With r²SCAN, we obtain for Mg2 S3 Zn1 (space group Cc) a formation enthalpy of -1.4 eV/atom.
Calculations on Ca5 O12 V3 (space group P2_12_12_1) with r2SCAN+U yield a formation enthalpy of -3.0 eV/atom.
Calculations on NaV2O5 (space group Pmmn) with r2SCAN+U yield a formation enthalpy of -2.4 eV/atom.
Calculations on Pb2 Sn1 Sr1 Te4 (space group R-3m) with r²SCAN yield a formation enthalpy of -0.8 eV/atom.
Calculations on F8 K2 Mg3 (space group C2/m) with r²SCAN yield a formation enthalpy of -3.6 eV/atom.
With r2SCAN+rVV10, we obtain for Ag2 Cu1 Nb1 Te4 (space group P-42m) a formation enthalpy of -0.3 eV/atom.
Calculations on zinc-blende MgSe (space group F-43m) with r2SCAN+rVV10 yield a formation enthalpy of -1.4 eV/atom. When MgSe (Fm-3m) is measured, the formation enthalpy is -293 kJ/mol (powder, tabulated experimental enthalpy).
With r²SCAN, we obtain for B4 Fe4 Pr1 (space group P4_2/n) a formation enthalpy of -0.3 eV/atom.